{"formula": "GeSnTe2", "sg": "P4/mmm", "xc": "DFT (PBEsol)", "Voigt–Reuss–Hill shear modulus [GPa]": 36.06, "Young's modulus E in the Hill approximation [GPa]": 87.56, "elastic stiffness constant C11 [GPa]": 96.82, "elastic stiffness constant C12 [GPa]": 55.18, "elastic stiffness constant C13 [GPa]": 0.71, "elastic stiffness constant C33 [GPa]": 152.6}
{"formula": "LiPS", "sg": "P2_1/m", "xc": "vdW-DF2", "Voigt–Reuss–Hill shear modulus [GPa]": 18.95, "Young's modulus E in the Hill approximation [GPa]": 47.34, "Poisson's ratio (Hill)": 0.249}
{"formula": "KGaSiS4", "sg": "C2", "xc": "SevenNet-l3i5 (machine-learned potential)", "Voigt–Reuss–Hill shear modulus [GPa]": 8.19, "Young's modulus E in the Hill approximation [GPa]": 22.04, "maximum zone-centre vibrational frequency of the computational cell [cm-1]": 519.4, "total energy minus that of the I-4 configuration in which 100% of pairs are unlike [meV per atom]": 20.11, "Poisson's ratio (Hill)": 0.345, "longitudinal wave velocity of the polycrystalline aggregate [km s⁻¹]": 3.844}
{"formula": "LiAg3Cd2Ge2S4Se4", "sg": "C2", "xc": "PET-MAD-S 1.6 (machine-learned potential)", "Voigt–Reuss–Hill shear modulus [GPa]": 15.12, "Young's modulus E in the Hill approximation [GPa]": 41.01, "Poisson's ratio (Hill)": 0.356, "longitudinal wave velocity of the polycrystalline aggregate [km s⁻¹]": 3.710, "isotropic aggregate V_S [km s⁻¹]": 1.755, "Debye characteristic temperature from elastic data [K]": 203.3}
{"formula": "WVSi4C6", "sg": "P3m1", "xc": "SevenNet-0 (machine-learned potential)", "Voigt–Reuss–Hill shear modulus [GPa]": 71.15, "Young's modulus E in the Hill approximation [GPa]": 191.8, "elastic stiffness constant C11 [GPa]": 290.9, "elastic stiffness constant C12 [GPa]": 138.3, "elastic stiffness constant C13 [GPa]": 166.7, "elastic stiffness constant C33 [GPa]": 398.2}
{"formula": "SiGe", "sg": "P-4m2", "xc": "GFN1-xTB (tight binding)", "Voigt–Reuss–Hill shear modulus [GPa]": 38.98, "Young's modulus E in the Hill approximation [GPa]": 100.0, "elastic stiffness constant C11 [GPa]": 135.1, "elastic stiffness constant C12 [GPa]": 39.36, "elastic stiffness constant C13 [GPa]": 57.52, "elastic stiffness constant C33 [GPa]": 113.9}
{"formula": "CsLi3Ta4Se12", "sg": "Im-3", "xc": "MACE-MPA-0 (machine-learned potential)", "Voigt–Reuss–Hill shear modulus [GPa]": 23.23, "Young's modulus E in the Hill approximation [GPa]": 59.81, "elastic stiffness constant C11 [GPa]": 91.67, "elastic stiffness constant C12 [GPa]": 24.56, "elastic stiffness constant C44 [GPa]": 18.09, "Poisson's ratio (Hill)": 0.288}
{"formula": "Sc4PdNi3", "sg": "R-3m", "xc": "MACE-MPA-0 (machine-learned potential)", "Voigt–Reuss–Hill shear modulus [GPa]": 42.10, "Young's modulus E in the Hill approximation [GPa]": 111.6, "elastic stiffness constant C11 [GPa]": 160.5, "elastic stiffness constant C12 [GPa]": 78.12, "elastic stiffness constant C13 [GPa]": 80.88, "elastic stiffness constant C33 [GPa]": 160.1}
{"formula": "Co5NiCu", "sg": "I4mm", "xc": "EAM (force field)", "Voigt–Reuss–Hill shear modulus [GPa]": 64.92, "Young's modulus E in the Hill approximation [GPa]": 172.5, "elastic stiffness constant C11 [GPa]": 283.7, "elastic stiffness constant C12 [GPa]": 76.64, "elastic stiffness constant C13 [GPa]": 145.1, "elastic stiffness constant C33 [GPa]": 209.9}
{"formula": "CaCd2AsSb", "sg": "P3m1", "xc": "DFT (PBEsol)", "Voigt–Reuss–Hill shear modulus [GPa]": 24.86, "Young's modulus E in the Hill approximation [GPa]": 63.89, "elastic stiffness constant C11 [GPa]": 91.92, "elastic stiffness constant C12 [GPa]": 36.90, "elastic stiffness constant C13 [GPa]": 28.51, "elastic stiffness constant C33 [GPa]": 76.97}
{"formula": "Hf3ZrS7Se", "sg": "P3m1", "xc": "PET-OMat-S+D3(BJ) (machine-learned potential)", "Voigt–Reuss–Hill shear modulus [GPa]": 28.52, "Young's modulus E in the Hill approximation [GPa]": 69.60, "elastic stiffness constant C11 [GPa]": 132.9, "elastic stiffness constant C12 [GPa]": 28.77, "elastic stiffness constant C13 [GPa]": 10.67, "elastic stiffness constant C33 [GPa]": 51.47}
{"formula": "MgSiN2", "sg": "Cm", "xc": "SevenNet-l3i5+D3(BJ) (machine-learned potential)", "Voigt–Reuss–Hill shear modulus [GPa]": 94.44, "Young's modulus E in the Hill approximation [GPa]": 241.0, "Poisson's ratio (Hill)": 0.276, "longitudinal wave velocity of the polycrystalline aggregate [km s⁻¹]": 9.870, "isotropic aggregate V_S [km s⁻¹]": 5.489, "Debye characteristic temperature from elastic data [K]": 827.2, "observed": "MgSiN2 (Pna21): shear modulus 113 GPa (powder), Young's modulus 281 GPa (powder), Poisson's ratio 0.246 (powder), longitudinal speed of sound 10.33 km/s (polycrystal), transverse speed of sound 5.99 km/s (polycrystal), Debye temperature 900 K (polycrystal, from elastic constants)"}
{"formula": "Zn3STe2", "sg": "Imm2", "xc": "PET-OMat-S (machine-learned potential)", "Voigt–Reuss–Hill shear modulus [GPa]": 24.74, "Young's modulus E in the Hill approximation [GPa]": 63.31, "Poisson's ratio (Hill)": 0.280, "longitudinal wave velocity of the polycrystalline aggregate [km s⁻¹]": 3.976, "isotropic aggregate V_S [km s⁻¹]": 2.198, "Debye characteristic temperature from elastic data [K]": 245.7}
{"formula": "Al3Se2S", "sg": "C2/c", "xc": "PET-MAD-S 1.6 (machine-learned potential)", "Voigt–Reuss–Hill shear modulus [GPa]": 36.03, "Young's modulus E in the Hill approximation [GPa]": 91.44, "maximum zone-centre vibrational frequency of the computational cell [cm-1]": 332.8, "total energy with respect to the Immm-ordered phase [meV per atom]": 1.148, "Poisson's ratio (Hill)": 0.269, "longitudinal wave velocity of the polycrystalline aggregate [km s⁻¹]": 5.339}
{"formula": "InAl4P4As", "sg": "Imm2", "xc": "SOGGA11", "Voigt–Reuss–Hill shear modulus [GPa]": 34.13, "Young's modulus E in the Hill approximation [GPa]": 89.81, "Poisson's ratio (Hill)": 0.316, "empirically estimated Vickers hardness [GPa]": 5.154, "longitudinal wave velocity of the polycrystalline aggregate [km s⁻¹]": 6.296}
{"formula": "GdZn2Ge2", "sg": "I4/mmm", "xc": "PET-OMat-S (machine-learned potential)", "Voigt–Reuss–Hill shear modulus [GPa]": 11.71, "Young's modulus E in the Hill approximation [GPa]": 33.14, "elastic stiffness constant C11 [GPa]": 133.6, "elastic stiffness constant C12 [GPa]": 34.25, "elastic stiffness constant C13 [GPa]": 38.70, "elastic stiffness constant C33 [GPa]": 99.08}